{"compound": "Nb4V3Mn11", "space_group": "P-3m1", "method": "r2SCAN meta-GGA", "formation energy from the elements [eV/atom]": -0.01}
{"compound": "CoVWN4", "space_group": "P3m1", "method": "r2SCAN meta-GGA", "crystallographic density Dx [g/cc]": 9.31, "formation energy ΔEcp relative to the most competing phases [meV/atom]": 99, "atomisation energy per atom [eV/atom]": 5.71}
{"compound": "monoclinic BiFeO4", "space_group": "P2/c", "method": "r²SCAN+U", "volume [Å^3/atom]": 11.8}
{"compound": "CaCdO2", "space_group": "P4/mmm", "method": "GW (G0W0@HSE06)", "calculated bandgap energy [eV]": 2.44, "measured": "Cd0.5Ca0.5O (alloy, Fm-3m): optical gap 2.83 eV"}
{"compound": "Sr15Ti6Tc4O35", "space_group": "Immm", "method": "r2SCAN meta-GGA", "rigidity modulus [GPa]": 89, "Young's modulus of elasticity [GPa]": 224}
{"compound": "hexagonal La3TiP5", "space_group": "P6_3/mcm", "method": "r2SCAN meta-GGA", "volume [Å^3/atom]": 21.5}
{"compound": "Mo3CoP4", "space_group": "P63/mmc", "method": "r²SCAN+rVV10", "crystallographic density Dx [g/cc]": 7.15, "formation energy ΔEcp relative to the most competing phases [meV/atom]": 0, "atomisation energy per atom [eV/atom]": 5.33, "DOS at EF [per eV per atom]": 0.32}
{"compound": "Be3Zn3P4", "space_group": "Pmm2", "system": "(011) surface", "method": "r2SCAN meta-GGA", "surface formation energy [J m-2]": 0.55}
{"compound": "orthorhombic Te2S", "space_group": "Pmc2_1", "method": "r²SCAN+rVV10", "volume [Å^3/atom]": 29.9}
{"compound": "tetragonal Fe2SiO5", "space_group": "I4_1/amd", "method": "r²SCAN+U", "crystallographic density Dx [g/cc]": 4.04, "formation energy ΔEcp relative to the most competing phases [meV/atom]": 54}
{"compound": "monoclinic HfFe3Ag2As4", "space_group": "Pm", "method": "r²SCAN+rVV10", "volume [Å^3/atom]": 16.5}
{"compound": "tetragonal InAlSn", "space_group": "P4/nmm", "method": "r2SCAN meta-GGA", "crystallographic density Dx [g/cc]": 5.63, "formation energy ΔEcp relative to the most competing phases [meV/atom]": 151, "atomisation energy per atom [eV/atom]": 2.93, "DOS at EF [per eV per atom]": 0.33}
{"compound": "NiO", "space_group": "Fm-3m", "method": "a test of r²SCAN+U's magnetic order (no splitting calculated)", "average altermagnetic spin splitting (HSE06) [eV]": 0.000}
{"compound": "Ta2WC2", "space_group": "I4/mmm", "method": "DFT (PBEsol)", "bulk elastic modulus [GPa]": 314}
{"compound": "D03 Fe3Ga", "system": "compare: structure", "method": "LDA against the same structure relaxed again", "E − E_ref (LDA, ref: lower-energy structure in the trial report) [meV/atom]": -9}
{"compound": "triclinic BeAl2TeSe3", "space_group": "P1", "method": "AFQMC on cohesion (against r²SCAN+rVV10)", "ΔE_coh (AFQMC − DFT) [eV/atom]": -0.10}